DFT results

Al5 Ga3 Ge4 O20 in P1; MACE-MPA-0 (machine-learned potential); E_f: -2.40 eV atom⁻¹
ordered InSe0.125S0.875 in Pm, phosphorus atom occupying a sulfur lattice site (site 1 of 7), substituted fraction x = 1/14; HSE06 (remark: doubtful: it includes the strain energy of another functional's geometry); substitution energy E_sub: 2.42 eV
BaLa2FeS5 in I4/mcm, Al substituting for Fe, 1 in 4; PBEsol (remark: doubtful: it relaxed to a cell whose proportions differ from the given one's by over 8%); substitution energy E_sub: -1.63 eV
Bi1 In3 Se1 (100) in P21/m, film thickness 13.0 Å; HISS+SOC (remark: doubtful: it includes the strain energy of another functional's geometry); specific surface energy: 0.42 J/m2
Au2 Ba1 (110) in I41/amd, film thickness 6.3 Å; HSE06 (remark: doubtful: it includes the strain energy of another functional's geometry); specific surface energy: 0.44 J/m2
P2 Sc3 (010) in Pnma, film thickness 7.5 Å; r²SCAN+D3(BJ)-ATM; vacuum work function: 3.44 eV
Li2FeSiO4 in Pmn21, Cr substituting for Fe, 1 in 4; optB88-vdW; total magnetic moment per cell: 16 Bohr magnetons; largest local spin magnetic moment μ_spin: 3.543 Bohr magnetons
hexagonal Ga2S3 in P61, Rh substituting for Ga (site 2 of 2), 1 in 12; MS0 (remark: doubtful: it includes the strain energy of another functional's geometry); substitution energy E_sub: 1.92 eV
Cu1 Ga1 U1 (10-10) in P63/mmc, film thickness 4.0 Å; LDA; N(E) within ~0.2 eV of EF: 1.853 states/eV per atom; spin polarisation near the Fermi level: 29.27 %; largest local spin magnetic moment μ_spin: 1.942 Bohr magnetons
In3 Mg2 Rh1 in Pmma, neutral hydrogen interstitial, 24-atom supercell; r²SCAN+D3(BJ)-ATM; N(E) within ~0.4 eV of EF: 0.279 states/eV per atom
ordered PbSe0.5Te0.5 in Pm; HSE06; calculated maximum bandgap in the neighbourhood of the Fermi energy: 0.896 eV; calculated HOMO-LUMO gap: 0.896 eV [experiment: PbSe0.5Te0.5 (alloy, Fm-3m): band gap = 0.3 eV (300 K, optical gap)]
ZrVAg in P4/nmm; MS-B86bl (remark: doubtful: it includes the strain energy of another functional's geometry); E_f: -0.03 eV atom⁻¹
Au1 Ca1 In1 Mg1 in Cmc21; PET-OMAD-S (machine-learned potential); E_f: -0.59 eV atom⁻¹
B1 YN, carbon atom occupying a nitrogen lattice site, substituted fraction x = 1/16; r2SCAN (remark: doubtful: the moment doesn't fit the electron count, so bands are partly filled on this k-mesh); total magnetic moment per cell: 0.778 Bohr magnetons; largest local spin magnetic moment μ_spin: 0.207 Bohr magnetons
Co1 Fe3 Nb2 in R-3m, palladium atom occupying a cobalt lattice site, substituted fraction x = 1/4; OFR2; N(E) within ~0.4 eV of EF: 1.326 states/eV per atom; spin polarisation near the Fermi level: -1.70 %; total magnetic moment per cell: 20.02 Bohr magnetons; largest local spin magnetic moment μ_spin: 1.845 Bohr magnetons
Co2 Fe2 Ni1 Pt1 (10-10) in P-3m1, film thickness 3.5 Å; BEEF-vdW; calculated bandgap energy: 0.00 eV